Fe2SiB2 (space group Cmmm) was studied in r²SCAN, where its maximum on-site magnetic moment equals 1.38 μB, its volume magnetization μ_0M equals 0.73 T, its magnitude of the spin polarisation P at the Fermi energy equals 11 % and its energy by which FM order is favored over the best competing order equals 30 meV per magnetic atom.
Mg5Co2Ti7N14 (space group C2/m) was studied in r²SCAN, where its maximum on-site magnetic moment equals 2.45 μB, its volume magnetization μ_0M equals 0.00 T and its energy by which FM order is favored over the best competing order equals -61 meV per magnetic atom.
TaVO4 (space group I4_1md) was studied in r²SCAN+rVV10, where its maximum on-site magnetic moment equals 1.50 μB, its volume magnetization μ_0M equals 0.35 T and its energy by which FM order is favored over the best competing order equals 10 meV per magnetic atom.
GdAg16In14GaSe16S16 (space group P1) was studied in r²SCAN+rVV10 (remark: the magnetic order is undecided), where its maximum on-site magnetic moment equals 6.97 μB, its volume magnetization μ_0M equals 0.05 T and its energy by which FM order is favored over the best competing order equals 0.0 meV per magnetic atom.
Within r²SCAN, LiFe4B4 (space group P4_2/n) is found to have a maximum on-site magnetic moment of 1.80 μB, a volume magnetization μ_0M of 0.00 T, a magnitude of the spin polarisation P at the Fermi energy of 0.00 % and an energy by which FM order is favored over the best competing order of -10 meV per magnetic atom.
MnCr3O6 (space group P21) was studied in r²SCAN+U (remark: the magnetic order is undecided), where its maximum on-site magnetic moment equals 3.36 μB, its volume magnetization μ_0M equals 0.12 T and its energy by which FM order is favored over the best competing order equals -31 meV per magnetic atom.
Ti3CuAu2 (space group Pmma) was studied in PBEsol (remark: the magnetic order is undecided), where its maximum on-site magnetic moment equals 0.55 μB, its volume magnetization μ_0M equals 0.00 T, its magnitude of the spin polarisation P at the Fermi energy equals 0.00 % and its energy by which FM order is favored over the best competing order equals -3 meV per magnetic atom.
Within r²SCAN, MnCoPtSn (space group P4/nmm) is found to have a maximum on-site magnetic moment of 3.85 μB, a volume magnetization μ_0M of 1.06 T, a magnitude of the spin polarisation P at the Fermi energy of 25 % and an energy by which FM order is favored over the best competing order of 43 meV per magnetic atom.
NiAg4O (space group I4/mmm) was studied in r²SCAN, where its maximum on-site magnetic moment equals 1.26 μB, its volume magnetization μ_0M equals 0.00 T, its magnitude of the spin polarisation P at the Fermi energy equals 0.00 % and its energy by which FM order is favored over the best competing order equals -62 meV per magnetic atom.
Ti2FeCo3GaGe (space group P3m1) was studied in r²SCAN, where its maximum on-site magnetic moment equals 2.14 μB, its volume magnetization μ_0M equals 0.00 T, its magnitude of the spin polarisation P at the Fermi energy equals 0.00 % and its energy by which FM order is favored over the best competing order equals -34 meV per magnetic atom.
Within r²SCAN, T′-Nd2CuO4 (remark: 4f moments left out) is found to have a maximum on-site magnetic moment of 0.48 μB, a volume magnetization μ_0M of 0.00 T and an energy by which FM order is favored over the best competing order of -44 meV per magnetic atom. Experiment gives Nd2CuO4 (I4/mmm) an ordered moment of 1.3 μB (for Nd, roughly, at 0.4 K, by neutron scattering, on a single crystal).
Within r²SCAN, EuZn7Ni8(CN)32 (space group I-42m) (remark: the magnetic order is undecided) is found to have a maximum on-site magnetic moment of 6.62 μB, a volume magnetization μ_0M of 0.06 T and an energy by which FM order is favored over the best competing order of 0.0 meV per magnetic atom.